First-principles data

formula & space group & system & experiment & method & result \\
\hline
orthorhombic HfGe(110) & Cmcm & 10.4 Å thick layer & bulk HfGe (Pnma): band gap 0 eV (metallic, no gap) & LDA & computed E$_g$ 0.00 eV \\
monoclinic AsOF & Cc & Si$_\text{As}$ center, on 1 of 12 sublattice sites & - & r²SCAN & total magnetization of the cell 1 Bohr magnetons \\